HSE run on BaCu2O2 (I4_1/amd, #141) finished: calculated lowest direct bandgap = 2.58 eV, calculated E_g (with SOC) = 2.55 eV
HSE run on ordered Mg0.5Cd0.5Po (R3m, #160) finished: calculated lowest direct bandgap = 0.88 eV
HSE run on PdP2O6 (Pmna, #53) finished: calculated lowest direct bandgap = 4.10 eV
HSE run on BiTeSe (C2/m, #12) finished: calculated lowest direct bandgap = 1.19 eV
HSE run on Rb2SnO2 (P2_12_12_1, #19) finished: calculated lowest direct bandgap = 3.08 eV, calculated E_g (with SOC) = 3.07 eV
HSE run on Zn2TeO5 (P2_1, #4) finished: calculated lowest direct bandgap = 2.93 eV
HSE06+D3 run on GaS (R-3m, #166) finished: calculated lowest direct bandgap = 2.58 eV, volumetric mass density = 4.04 g/cm^3, energy above the convex hull of competing phases = 6 meV atom⁻¹ [lab value: GaS (3-layer polytype, R-3m): band gap 2.55 eV (film, room-temperature photoluminescence); GaS (P63/mmc): density 3.86 g/cm³ (298 K)]
HSE run on RbNaTiO3 (C2/c, #15) finished: calculated lowest direct bandgap = 5.44 eV, calculated E_g (with SOC) = 5.38 eV, volumetric mass density = 3.77 g/cm^3, energy above the convex hull of competing phases = -12 meV atom⁻¹
HSE run on G-La2Si2O7 (P21/c) finished: calculated lowest direct bandgap = 6.94 eV
r2SCANh run on VSbO5 (Cc, #9) finished: calculated lowest direct bandgap = 3.48 eV, volumetric mass density = 4.35 g/cm^3, energy above the convex hull of competing phases = 208 meV atom⁻¹
HSE run on Lu2WO6 (P2_12_12_1, #19) finished: calculated lowest direct bandgap = 5.01 eV
HSE run on Rb3ThF7 (Cm, #8) finished: calculated lowest direct bandgap = 8.03 eV
HSE run on SrMg2Bi2 (P-3m1) finished: calculated lowest direct bandgap = 1.13 eV
HSE run on CsBiMo2O8 (Pccm, #49) finished: calculated lowest direct bandgap = 3.55 eV
HSE run on BaTi6O13 (P-1, #2) finished: calculated lowest direct bandgap = 4.42 eV, calculated E_g (with SOC) = 4.38 eV, volumetric mass density = 4.58 g/cm^3, energy above the convex hull of competing phases = 10 meV atom⁻¹
HSE run on BeAl2S4 (I-4, #82) finished: calculated lowest direct bandgap = 3.96 eV